First-principles data

| Crystal | Space group | Theory | Remark | Formation energy [eV per atom] | experimental value |
|---|---|---|---|---|---|
| Au₂PdIn | I4/mmm | DFT (r2SCAN) | - | -0.30 | - |
| HfV2Rh9 | P-3m1 | DFT-PBEsol | - | -0.50 | - |
| TiRu2Al3 | P4/mmm | vdW-DF-cx | - | -0.55 | - |
| rhombohedral LaFeO3 | R-3c | DFT-PBEsol | doubtful | -2.48 | LaFeO3 (Pnma): formation enthalpy = -1351 kJ/mol, or -2.801 eV/atom (compiled experimental thermochemistry) |